First-principles data

Formula, Symmetry, System, Functional, Result, measured
V5Mo7, C2/m, -, r2SCAN, unit cell dimension a 12.98 Å; unit-cell parameter b 3.079 Å; cell parameter along the c axis 8.741 Å; mass density 8.805 g/cm^3; nearest-neighbor distance averaged over all atoms 2.640 Å; lattice angle β of the conventional cell 90.05 degrees, -
Co3Cu2, Cm, "Zn substituting for Cu (next to 10 Co and 2 Cu), 1 in 12", r2SCAN, unit cell dimension a 9.304 Å; unit-cell parameter b 2.491 Å; cell parameter along the c axis 9.640 Å; avg. dopant–NN distance (12 neighbors) 2.524 Å; ΔV_atom/V_atom 0.428 %, -
modified-fluorite RuO2, -, "Gd atom occupying a Ru lattice site (Gd_Ru), 1/8 substitution", PBEsol, unit cell dimension a 4.907 Å; avg. dopant–NN distance (6 neighbors) 2.234 Å; ΔV_atom/V_atom 5.686 %, -
beta-Nb2C, "P-31m, #162", "Ag atom occupying a Nb lattice site (Ag_Nb), 1/18 substitution", r2SCAN, unit cell dimension a 5.427 Å; cell parameter along the c axis 4.956 Å; avg. dopant–NN distance (3 neighbors) 2.305 Å; ΔV_atom/V_atom 0.135 %, -
rhombohedral Co3 Pt1 Sc2, "R-3m, #166", -, PBEsol, unit cell dimension a 4.798 Å; cell parameter along the c axis 12.69 Å, -
Zn5SSe3Te, R3m, -, HSE06, unit cell dimension a 4.057 Å; cell parameter along the c axis 49.71 Å; mass density 5.087 g/cm^3; nearest-neighbor distance averaged over all atoms 2.451 Å; shortest interatomic distance 2.337 Å, -
tetragonal YC2, "I4/mmm, #139", "P atom occupying a C lattice site (P_C), 1/16 substitution", r2SCAN, unit cell dimension a 3.699 Å; cell parameter along the c axis 6.298 Å; mean nearest-neighbor distance dNN of the dopant site 1.699 Å; ΔV_atom/V_atom 3.126 %, -
UH2O4, Cmce, -, PBEsol, unit cell dimension a 4.184 Å; unit-cell parameter b 10.15 Å; cell parameter along the c axis 6.821 Å, "a = 4.242, b = 10.302, c = 6.868 Å (single crystal, single-crystal X-ray diffraction, on the paper's own axes)"
monoclinic Mo1 S3 Ta1 Te1, "Pm, #6", "As atom occupying a S lattice site (As_S) (site 1 of 6), 1/12 substitution", r2SCAN+D3(BJ), unit cell dimension a 5.816 Å; unit-cell parameter b 3.314 Å; cell parameter along the c axis 13.02 Å; avg. dopant–NN distance (3 neighbors) 2.519 Å; ΔV_atom/V_atom 0.654 %, -
monoclinic Cd3 Mg2 Te5, "Cm, #8", "In atom occupying a Cd lattice site (In_Cd) (site 1 of 3), 1/9 substitution", r2SCAN, unit cell dimension a 15.33 Å; unit-cell parameter b 4.651 Å; cell parameter along the c axis 11.31 Å; avg. dopant–NN distance (4 neighbors) 2.958 Å; ΔV_atom/V_atom 1.281 %, -
Sc4Ir7Ge6, Im-3m, "W substituting for Sc, 1 in 8", r2SCAN, unit cell dimension a 8.135 Å; avg. dopant–NN distance (12 neighbors) 2.877 Å; ΔV_atom/V_atom -0.439 %, -
ε-TiO, -, "La atom occupying a Ti lattice site (La_Ti) (6-fold site), 1/18 substitution", PBEsol, unit cell dimension a 5.025 Å; cell parameter along the c axis 2.902 Å; avg. dopant–NN distance (6 neighbors) 2.316 Å; ΔV_atom/V_atom 5.095 %, -
B2 IrAl, "Pm-3m, #221", "Sc atom occupying an Ir lattice site (Sc_Ir), 1/16 substitution", r2SCAN, unit cell dimension a 3.013 Å; avg. dopant–NN distance (8 neighbors) 2.710 Å; ΔV_atom/V_atom 2.042 %, -
kesterite Cu2ZnGeTe4, -, "Si atom occupying a Te lattice site (Si_Te), 1/16 substitution", r2SCAN, unit cell dimension a 5.976 Å; cell parameter along the c axis 11.95 Å; avg. dopant–NN distance (4 neighbors) 2.362 Å; ΔV_atom/V_atom -1.952 %, -
orthorhombic Ge1 O1, "Pca2_1, #29", -, r2SCAN+rVV10, unit cell dimension a 5.050 Å; unit-cell parameter b 5.238 Å; cell parameter along the c axis 4.742 Å; mass density 4.693 g/cm^3; nearest-neighbor distance averaged over all atoms 1.923 Å; average distance between Ge and its 3 nearest neighbours 1.939 Å, -
Ga3B2P3Sb2, R3m, "Al substituting for Ga (next to 3 P), 8.33% Al", r2SCAN, unit cell dimension a 3.794 Å; cell parameter along the c axis 47.21 Å; avg. dopant–NN distance (3 neighbors) 2.343 Å; ΔV_atom/V_atom 0.128 %, -